Computed values

disodium tellurate in P2_1/c by r²SCAN → volume per atom 13.2 A^3/atom; vs measured: volume 13.20 Å³/atom (diffraction)
Y3Ge6N11 in P4bm by r²SCAN → average net Bader charge per Y atom 2.14 e, average net Bader charge per Ge atom 2.10 e, average net Bader charge per N atom -1.73 e
cadmium zinc selenide CdZn3Se4 in P-4m2 by r2SCAN+rVV10 → average net Bader charge per Cd atom 0.80 e, average net Bader charge per Zn atom 0.83 e, average net Bader charge per Se atom -0.82 e
potassium copper zinc fluoride K3Cu2ZnF9 in P-3m1 by HSE → size of the largest magnetic moment inside any copper atomic sphere 0.86 Bohr magnetons